DFT results

tetragonal Ba₃SiO₅ (I4/mcm), Cd-for-Si substitution (CdSi), 1 out of 4 by HISS -> calculated widest DOS gap near the Fermi level E_F 3.235 eV, calculated gap between the highest occupied and lowest unoccupied levels 2.417 eV, total spin magnetic moment of the cell 2 μ_B, largest on-site spin moment 0.897 μ_B
cubic ordered Mg₀.₇₅Hg₀.₂₅S (P-43m), Na-for-Mg substitution (NaMg), 1 out of 12 by DFT (r2SCAN) -> calculated widest DOS gap near the Fermi level E_F 2.302 eV, calculated gap between the highest occupied and lowest unoccupied levels 0.000 eV
trigonal ordered Hf₀.₈Zr₀.₂S₁.₈Se₀.₂ (P3m1), neutral native Hf interstitial (Hfᵢ), 60-atom supercell by DD-RSH-CAM -> calculated widest DOS gap near the Fermi level E_F 0.541 eV, calculated gap between the highest occupied and lowest unoccupied levels 0.000 eV
trigonal SrCu₂GeS₄ (P3₂21) by hybrid DFT (HSE06) -> calculated widest DOS gap near the Fermi level E_F 2.424 eV, calculated gap between the highest occupied and lowest unoccupied levels 2.424 eV; vs measured: SrCu2GeS4 (trigonal): band gap = 2.8 eV
tetragonal Sr₄BiTe₂Br (I4/mmm), Se-for-Br substitution (SeBr), 1 out of 4 by DFT (r2SCAN) -> calculated widest DOS gap near the Fermi level E_F 1.390 eV, calculated gap between the highest occupied and lowest unoccupied levels 0.000 eV
monoclinic Cd₃SeTe₂ (Cc), As-for-Se substitution (AsSe), 1 out of 6 by hybrid DFT (HSE06) -> calculated widest DOS gap near the Fermi level E_F 1.246 eV, calculated gap between the highest occupied and lowest unoccupied levels 0.000 eV
Ga2Al2PAs3 (Amm2) by DD-RSH-CAM -> calculated widest DOS gap near the Fermi level E_F 2.078 eV, calculated gap between the highest occupied and lowest unoccupied levels 2.078 eV
monoclinic IrN₂ (P2₁/c), Ag-for-Ir substitution (AgIr), 1 out of 16 by hybrid DFT (HSE06) -> calculated widest DOS gap near the Fermi level E_F 0.342 eV, calculated gap between the highest occupied and lowest unoccupied levels 0.342 eV
ordered MoS₀.₅Te₁.₅, As-for-Te substitution (AsTe) (site 2 of 3) in a sheet, 1 out of 18 by DFT (r2SCAN) -> calculated widest DOS gap near the Fermi level E_F 1.042 eV, calculated gap between the highest occupied and lowest unoccupied levels 0.000 eV
Cd4Zn4S3Se5 (P3m1), Mg substituting for Zn (site 2 of 4), 1 in 12 by hybrid DFT (HSE06) -> calculated widest DOS gap near the Fermi level E_F 1.823 eV, calculated gap between the highest occupied and lowest unoccupied levels 1.823 eV
In3GaP4 (P-4m2), Ge substituting for Ga, 1 in 4 by DFT (PBEsol) -> calculated widest DOS gap near the Fermi level E_F 0.408 eV, calculated gap between the highest occupied and lowest unoccupied levels 0.000 eV; vs measured: In0.75Ga0.25P (P63mc): band gap = 1.6 eV (nanostructure, 10 K, photoluminescence assigned to band-to-band emission)
monoclinic ordered Mg₀.₄Hg₀.₂Zn₀.₄Se (Cm), neutral O interstitial (Oᵢ), 30-atom supercell by DFT (PBEsol) -> calculated widest DOS gap near the Fermi level E_F 0.597 eV, calculated gap between the highest occupied and lowest unoccupied levels 0.597 eV